Simulation summary

According to PBEsol, BaCd2P2 (P-3m1) (+3% biaxial strain in the (11-20) plane, other dimensions held) (remark: without LO-TO splitting) has a highest Γ-point phonon frequency of 240 cm^-1. Measurements on unstrained BaCd2P2 (P-3m1) find a highest zone-centre phonon of 262 cm⁻¹ (powder, Raman).
According to HSE06, Sb2CuCS2 (P3m1) (remark: without LO-TO splitting) has a highest Γ-point phonon frequency of 374 cm^-1.